DFT results

zincblende AlP | RPBE | mean clamped-ion dielectric constant: 8.005 | n∞ (orientational average): 2.829 | birefringence (ne − no): 0.000 [measured: electronic permittivity 7.54, refractive index 3 (zincblende, 298 K)]
rhombohedral CsGeBr3, -2% (0001) biaxial strain | PBE (remark: doubtful) | mean clamped-ion dielectric constant: 4.109 | n∞ (orientational average): 2.027
InGaAlP3 [P3m1] | PBEsol (remark: doubtful) | mean clamped-ion dielectric constant: 10.07
Ba2ScTaO6 [Pmm2], -1% (010) biaxial strain | PBEsol (remark: doubtful) | mean clamped-ion dielectric constant: 5.169 | n∞ (orientational average): 2.273
Janus SnSSe, +2.4% uniaxial strain parallel to [11-20] | PBE+D3(BJ) (remark: doubtful) | mean clamped-ion dielectric constant: 10.54 | n∞ (orientational average): 3.247
rhombohedral BaTiO3 [R3m], +3% biaxial strain in the (0001) plane | PBE | mean clamped-ion dielectric constant: 5.199 | n∞ (orientational average): 2.280 | birefringence (ne − no): -0.207 [measured: unstrained BaTiO3 (P4mm): electronic permittivity 5.76 (approximate, square of visible refractive index 2.4), refractive index 2.365 (at 546 nm); unstrained BaTiO3 (tetragonal, P4mm): size of the birefringence 0.055 (single crystal, at 589 nm, 298 K, optically negative, nc < na)]
B2 CsCl, +0.5% (001) biaxial strain | LDA | mean clamped-ion dielectric constant: 3.156 [measured: unstrained CsCl (Pm-3m): electronic permittivity 2.67]
cubic BAs | PBEsol | mean clamped-ion dielectric constant: 9.873